First-principles data

DFT-PBEsol predicts that the (112̄0) surface of HfZr (P6̄m2) (film 4.8 angstroms in thickness) has a density of states within about 0.2 eV of the Fermi energy of 1.246 states/eV per atom.
DFT (LDA) predicts that the (100) surface of orthorhombic RuB₂ (film 7.1 angstroms in thickness) has a density of states within about 0.2 eV of the Fermi energy of 0.316 states/eV per atom.
DFT-PBE gives the (010) surface of NiCu₂ (Immm) (film 7.2 angstroms in thickness) (remark: doubtful) a density of states within about 0.2 eV of the Fermi energy of 0.777 states/eV per atom.
DFT (r2SCAN) predicts that LuGa₃ (Pm3̄m) has a density of states within about 0.2 eV of the Fermi energy of 0.364 states/eV per atom and an average Fermi velocity of 8.305 10⁵ m/s.
DFT-PBE predicts that the (100) surface of PbSi₄Ge₅ (I4̄m2) (film 4.1 angstroms in thickness) has a density of states within about 0.2 eV of the Fermi energy of 0.362 states/eV per atom.
DFT-PBEsol gives the (111) surface of fluorite-type CoSi₂ (Fm3̄m) (film 15.3 angstroms in thickness) a density of states within about 0.2 eV of the Fermi energy of 0.467 states/eV per atom.
DFT-PBEsol predicts that a (100) surface slab of NbAsP (ca. 8 Å thick, in the ordered crystal's own setting) has a density of states within about 0.2 eV of the Fermi energy of 0.417 states/eV per atom.
AM05 predicts that the (001) surface of Fe₄Co (I4/mmm) (film 14.3 angstroms in thickness) has a density of states within about 0.2 eV of the Fermi energy of 1.009 states/eV per atom, a spin polarization P close to the Fermi level of -54.93 % and a largest atomic spin magnetic moment of 3.076 μB.
Experiment gives Ni0.5Pt0.5 (alloy, Fm-3m) an ordered moment of 0.28 μB (for Ni, magnetic diffuse neutron scattering). DFT (LDA) gives L10 NiPt a density of states within about 0.2 eV of the Fermi energy of 1.625 states/eV per atom, an average Fermi velocity of 3.065 10⁵ m/s, a spin polarization P close to the Fermi level of -51.60 % and a largest atomic spin magnetic moment of 0.742 μB.
PW91 predicts that the (11-20) surface of ZrTi2C (P63/mmc) (4.5 Å film) has a density of states within about 0.2 eV of the Fermi energy of 1.067 states/eV per atom.
DFT (LDA) predicts that a 2D form of 1T-TiSSe (4 layers thick) has a density of states within about 0.2 eV of the Fermi energy of 0.263 states/eV per atom.
rev-vdW-DF2 gives a sheet of tetragonal FeTe (P4/nmm) (2 layers) a density of states within about 0.2 eV of the Fermi energy of 0.674 states/eV per atom, a spin polarization P close to the Fermi level of 11.10 % and a largest atomic spin magnetic moment of 1.992 μB.